compound  space group  case  theory  remark  total magnetic moment per atom [μB per atom]  measured
VOCl  -  two-dimensional crystal, biaxial in-plane strain ε = -1%  r²SCAN  -  0.67  -
BiFeO3  R3c, #161  -  LDA  not the ground state  0.68  BiFeO3 (perovskite): saturation moment per atom = 0.01 μB (in a saturating field, 5 K, weak ferromagnetism of canted antiferromagnet, epitaxial film, SQUID magnetometry)
GdMnSb3  Pbcm, #57  -  PBE+U  -  0.87  -
Pb2FeNbO6  P4/mmm, #123  -  LDA (VWN)  -  0.32  -
Co3Ni3PdZn  P4mm, #99  -  PBEsol  -  0.87  -
NiO  R-3m, #166  +3% (0001) biaxial strain  PBEsol  -  0.00  -
KLaCrO3  Imm2, #44  -  PBEsol  not the ground state  0.51  -
CdI2-type FeBr2  P-3m1, #164  uniaxial [11-20] strain of +1%  r2SCAN+rVV10  -  1.33  unstrained FeBr2 (P-3m1): saturation moment per atom = 1.416 μB (in a saturating field, 4.2 K, magnetization above the metamagnetic transition at 3.15 T)
MgCoO2  Pmc21, #26  -  PBEsol  not the ground state  0.75  -
ScLaBiFeO6  R3, #146  +0.8% (0001) biaxial strain  mBJ  -  0.50  -
NbVO4  I41md, #109  uniaxial [001] strain of -4.5%  r²SCAN  -  0.33  -
ZrCr4N5  I4/mmm, #139  -  LDA  -  0.69  -
Co4B6O13  I-43m, #217  -  r²SCAN  -  0.00  -
PdNi2  C2/c, #15  -  PW91  -  0.55  -
Mn  Im-3m, #229  -  r²SCAN  not the ground state  2.52  -
Mn2SbPSe6  R3, #146  +1.2% (0001) biaxial strain  rVV10  -  0.80  -
Cd4Fe4CO  Pmmm, #47  -  PBEsol  -  1.05  -
C14 ZrMn2  P63/mmc, #194  uniaxial [11-20] strain of +1.5%  PBE  -  0.35  -
BiMn2SbO6  R3, #146  +2.25% (0001) biaxial strain  PBEsol  -  0.80  -
MnS  P63/mmc, #194  -  PBEsol  not the ground state  2.08  -
CrF3  R-3c  spins ferromagnetic  rSCAN  -  0.75  -
TiCoNiAl  P4mm  -  PBE  -  0.21  -
Co3Pt3Cu2  R3m, #160  -  PBE  -  0.77  -
Ba2LaFe3O9  P-3m1  at 10 GPa  LDA  -  0.60  -
PtNi  Pmmn, #59  -  r²SCAN  -  0.61  Ni0.5Pt0.5 (alloy, Fm-3m): saturation moment per atom = 0.22 μB (average moment per atom)
RuNi2Cu2  I4/mmm  -  vdW-DF-C09  -  0.22  -
L12 Ni3Pt  Pm-3m, #221  -  PBE  -  0.64  saturation moment per atom = 0.415 μB (Cu3Au type, 0 K, ordered state)
LiLa2Ni2  P4/mbm, #127  -  PBE  -  0.00  -
B2 CoFe  Pm-3m, #221  -3.6% (001) biaxial strain, out-of-plane dimension fixed  PBE  -  2.16  unstrained CoFe (CsCl type (B2), Pm-3m): saturation moment per atom = 2.35 μB (atomically ordered)
AuMn  Pm-3m, #221  -  PBEsol  not the ground state  2.01  -
YBiCr2O6  R3  -  WC  -  0.60  -
CaVS3  P4mm, #99  spins antiparallel between neighbouring (100) planes  PBE  -  0.00  -